DFT results

[CHGNet 0.3.0 (machine-learned potential)] ZnLiN (F-43m), ε_biax = +1.6% in the (110) plane: lowest optical phonon frequency at Γ (imaginary shown as negative) = 219.8 cm⁻¹
[PBE] GaAs (P63mc), with the lattice vectors of GaP: lowest optical phonon frequency at Γ (imaginary shown as negative) = 36.63 cm⁻¹
[LDA] CsCl-type RuZr, ε_biax = -1.2% in the (001) plane: lowest optical phonon frequency at Γ (imaginary shown as negative) = 200.6 cm⁻¹
[PBEsol] LiKH2S2 (P-4m2): lowest optical phonon frequency at Γ (imaginary shown as negative) = -207.4 cm⁻¹
[PET-OMat-S (machine-learned potential)] TaTiRu3Co3 (P4mm): lowest optical phonon frequency at Γ (imaginary shown as negative) = 114.4 cm⁻¹
[r2SCAN] Ni2CN (P4/mmm), on the lattice of V2CN (remark: doubtful): lowest optical phonon frequency at Γ (imaginary shown as negative) = -300.8 cm⁻¹
[MACE-MPA-0 (machine-learned potential)] WTe2, freestanding sheet, ε_biax = +1% in plane: lowest optical phonon frequency at Γ (imaginary shown as negative) = 113.6 cm⁻¹
[PW91] YPtBi (F-43m), +0.8% uniaxial strain along [001]: lowest optical phonon frequency at Γ (imaginary shown as negative) = 106.6 cm⁻¹
[PBE] Ge2ZrTiO6 (Fm-3m): lowest optical phonon frequency at Γ (imaginary shown as negative) = -249.2 cm⁻¹, average high-frequency dielectric constant = 9.010, zero-frequency electronic refractive index (directional average) = 3.002, birefringence (n_e − n_o) = 0.000
[MACE-MPA-0 (machine-learned potential)] GaInSe3 (I4/mcm) (remark: doubtful: it relaxed to a cell whose proportions differ from the given one's by over 8%): lowest optical phonon frequency at Γ (imaginary shown as negative) = -107.2 cm⁻¹
[PBEsol] YPtSb (F-43m): lowest optical phonon frequency at Γ (imaginary shown as negative) = 132.6 cm⁻¹
[SevenNet-0 (machine-learned potential)] VZr2 (P-6m2): lowest optical phonon frequency at Γ (imaginary shown as negative) = -81.61 cm⁻¹
[LDA] Al2GaAsSb2 (P3m1), biaxially strained by -2.25% in the (0001) plane, cell otherwise fixed: lowest optical phonon frequency at Γ (imaginary shown as negative) = 43.20 cm⁻¹
[SevenNet-0 (machine-learned potential)] ThSbSe (P4/nmm): lowest optical phonon frequency at Γ (imaginary shown as negative) = 39.73 cm⁻¹
[LDA] SiGe (Ama2), +4.5% [001]/[010] shear strain: lowest optical phonon frequency at Γ (imaginary shown as negative) = 69.59 cm⁻¹
[PBE] WC-type VN (P-6m2): lowest optical phonon frequency at Γ (imaginary shown as negative) = 540.7 cm⁻¹
[r2SCAN] AlB2-type Ni2Th, with the lattice vectors of ThCu2: lowest optical phonon frequency at Γ (imaginary shown as negative) = 78.40 cm⁻¹
[PBE+D3(BJ)] GaInSe2 (R3m), biaxially strained by +2% in the (0001) plane, cell otherwise fixed: lowest optical phonon frequency at Γ (imaginary shown as negative) = 45.88 cm⁻¹
[PET-OMAD-S (machine-learned potential)] CaZn2AsBi (P3m1): lowest optical phonon frequency at Γ (imaginary shown as negative) = 46.95 cm⁻¹
[GFN1-xTB (tight binding)] Sn5GeSi2 (Cm): lowest optical phonon frequency at Γ (imaginary shown as negative) = 17.99 cm⁻¹
[PET-MAD-S 1.6 (machine-learned potential)] GeSe2, freestanding sheet, ε_biax = +1.6% in plane: lowest optical phonon frequency at Γ (imaginary shown as negative) = 82.43 cm⁻¹
[LDA] Zn2Sn2Se3Te (P4/mmm): lowest optical phonon frequency at Γ (imaginary shown as negative) = -73.91 cm⁻¹
[PET-OMat-S (machine-learned potential)] Co6WTa (P-6m2): lowest optical phonon frequency at Γ (imaginary shown as negative) = 98.66 cm⁻¹
[MACE-MPA-0 (machine-learned potential)] Hf2Ti2CN3 (Pmm2): lowest optical phonon frequency at Γ (imaginary shown as negative) = 116.5 cm⁻¹
[PBE] MoHfLi2O6 (R3): lowest optical phonon frequency at Γ (imaginary shown as negative) = 142.2 cm⁻¹, average high-frequency dielectric constant = 5.599, zero-frequency electronic refractive index (directional average) = 2.366, birefringence (n_e − n_o) = 0.029
[PBE] InSc2N3 (Immm), uniaxially strained by -3.6% along [100]: lowest optical phonon frequency at Γ (imaginary shown as negative) = 139.4 cm⁻¹, average high-frequency dielectric constant = 9.459, zero-frequency electronic refractive index (directional average) = 3.075
[PET-OMat-S (machine-learned potential)] Al6N5P (P3m1): lowest optical phonon frequency at Γ (imaginary shown as negative) = 90.68 cm⁻¹
[r2SCAN] cubic perovskite ZrBaO3: lowest optical phonon frequency at Γ (imaginary shown as negative) = 104.5 cm⁻¹
[PET-OMat-S (machine-learned potential)] Zr6BSnSi (P-6): lowest optical phonon frequency at Γ (imaginary shown as negative) = 107.5 cm⁻¹
[PBEsol] LaCuOS (P4/nmm), -2% biaxial strain in the (001) plane: lowest optical phonon frequency at Γ (imaginary shown as negative) = 70.08 cm⁻¹, average high-frequency dielectric constant = 7.679, zero-frequency electronic refractive index (directional average) = 2.771
[AIREBO (force field)] C, sheet, +2.4% biaxial strain in its plane: lowest optical phonon frequency at Γ (imaginary shown as negative) = 511.8 cm⁻¹
[PBE] alpha-TeO2, biaxially strained by +1.6% in the (001) plane, cell otherwise fixed: lowest optical phonon frequency at Γ (imaginary shown as negative) = 58.07 cm⁻¹, average high-frequency dielectric constant = 5.463, zero-frequency electronic refractive index (directional average) = 2.337, birefringence (n_e − n_o) = 0.134 [experimental value: unstrained TeO2 (alpha, tetragonal paratellurite, P41212): electronic permittivity = 5.38 (single crystal, along c, 300 K, FT-IR reflectance); unstrained TeO2 (paratellurite, P41212): refractive index = 2.41 (single crystal), size of the birefringence = 0.16 (single crystal, at 589 nm)]